Crystal; Space group; Case; Method; Remark; Result; measured
Hg₃SnSe₂Te₂; Fmm2; -; LDA; without LO-TO splitting; highest zone-center phonon 142 cm-1; -
AlYN₂; P3m1; -0.5% equibiaxial strain in (101̄0); PBEsol; -; "lowest optical phonon at the zone centre (negative if imaginary) 170.4 cm⁻¹; mean lattice thermal conductivity at 300 K 22.70 W/(m K); lattice thermal conductivity across the c axis at 300 K 24.44 W/(m K); lattice thermal conductivity along the c axis at 300 K 19.22 W/(m K); mean lattice thermal conductivity at 300 K with a single isotope of each element 22.71 W/(m K)"; -
chalcostibite CuSbS₂; Pnma; [001] axis strained uniaxially by -1%; DD-RSH-CAM; -; computed smallest direct gap 1.697 eV; unstrained CuSbS2 (Pnma): smallest direct gap = 1.6 eV (300 K, optical absorption)
AlInSc₂N₄; R3̄m; -; r2SCAN; -; volume 11.0 Å³/atom; -
Zn2Hg2Se3Te; P3m1; -; r2SCAN; doubtful: the gap is so narrow that the bands may be crossed or inverted; computed smallest direct gap 0.115 eV; -
ordered Cs₀.₅K₀.₅H; R3m; -; DD-RSH-CAM; -; computed band gap 5.24 eV; -
Al₂Pt₂LaSc; P3̄m1; -; BLYP; -; density of states within about 0.2 eV of the Fermi level 0.806 states/eV per atom; -
Zn₂CsRbAs₂; P3̄m1; -; PBEsol; -; volume 28.8 Å³/atom; -
ordered Hg₀.₅Zn₀.₅S; Pmn2₁; -; Stillinger-Weber (force field); -; bulk modulus 74 GPa; -
Al₄NP₂As; P4̄m2; keeping the Ga₄NP₂As lattice; r2SCAN; -; "mean distance to the nearest neighbour 2.247 Å; mean distance from the Al site to its 4 nearest neighbours 2.292 Å"; -
Mo₂W₃Ta₂; R3̄m; -; BEEF-vdW; -; density of states within about 0.2 eV of the Fermi level 0.414 states/eV per atom; -
NaLiTe; P4/nmm; -; LDA; -; electron effective mass 0.44 m_e; -
Fe₂Sr₂OSe₂F₂; I4/mmm; P = 4 GPa; r2SCAN; doubtful: two programs disagree under PBEsol; "density of states within about 0.2 eV of the Fermi level 0.228 states/eV per atom; spin polarisation near the Fermi level -99.77 %"; -
RhTeS₂; C2/m; -; HSE06; -; formation energy -0.39 eV/atom; -
YScAu2Ge2; P3m1; -0.8% biaxial strain in the (0001) plane; HSE06; doubtful: the average over energy may be far from the value at the Fermi level itself, and can even change the other way; density of states within about 0.2 eV of the Fermi level 0.256 states/eV per atom; -
Cu₂Mg₂Ca₃P₄; P3̄m1; -; HSE06; -; lowest optical phonon at the zone centre (negative if imaginary) 76.04 cm⁻¹; -
AuGaSe2; P-4m2; -; PBEsol; -; volume 24.3 Å³/atom; -
BiPtLaO₆; P312; -; r2SCAN; -; formation energy -1.69 eV/atom; -
Zn₂BaO₃; Immm; -; MACE-MPA-0 (machine-learned potential); -; "shear modulus (Hill average) 48.90 GPa; Young's modulus (Hill average) 127.0 GPa; Poisson's ratio (Hill average) 0.299; longitudinal speed of sound in a polycrystal 5.213 km/s; transverse speed of sound in a polycrystal 2.791 km/s; elastic Debye temperature 385.7 K"; -
Al₂Au₂Y; I4/mmm; -; LDA; -; density of states within about 0.2 eV of the Fermi level 0.500 states/eV per atom; -
FeB₂; Pnma; P = 5 GPa; r2SCAN; -; volume 7.0 Å³/atom; FeB2 (P6/mmm) at ambient pressure: volume = 8.12 Å³/atom (diffraction)
CuNb₂C MAX phase; -; -; HSE06; doubtful: it includes the strain energy of another functional's geometry; formation energy -0.29 eV/atom; -
TiSn₂Te₆; R3̄; -; r2SCAN; -; density of states within about 0.2 eV of the Fermi level 0.675 states/eV per atom; -
Sc2ZrPt3; Immm; -; PBEsol; -; formation energy -1.14 eV/atom; -
In₂C₃N₆; C2/m; keeping the Y₂C₃N₆ lattice; evGW0@r2SCAN; -; computed smallest direct gap 1.976 eV; -
AlNiRuMn; F4̄3m; -; AM05; -; "density of states within about 0.2 eV of the Fermi level 0.702 states/eV per atom; mean Fermi velocity 1.665 10⁵ m/s; spin polarisation near the Fermi level 67.72 %; shear modulus (Hill average) 99.10 GPa; Young's modulus (Hill average) 255.8 GPa; elastic constant C11 286.7 GPa"; -
In₂VNb₅; I4/mmm; -; mBEEF; -; volume 18.0 Å³/atom; -
ZnSe; R3m; -1% equibiaxial strain in (0001); Stillinger-Weber (force field); -; volume 22.5 Å³/atom; unstrained ZnSe (F-43m): volume = 22.55 Å³/atom (diffraction)
wurtz-stannite CdAg₂SiS₄; -; +1.2% [010]/[100] shear strain; HSE06; without LO-TO splitting; highest zone-center phonon 528 cm-1; -
CuNa₂RbO₂; I4/mmm; -; PBEsol; doubtful; lattice constant c 9.484 Å; -
Ga3AlNAs3; Pm; -0.5% biaxial strain in the (001) plane; GFN1-xTB (tight binding); -; lowest optical phonon at the zone centre (negative if imaginary) 39.56 cm⁻¹; -
Al₃Fe₄Ge; P4/mmm; -; PET-OMat-S (machine-learned potential); -; lowest optical phonon at the zone centre (negative if imaginary) 115.2 cm⁻¹; -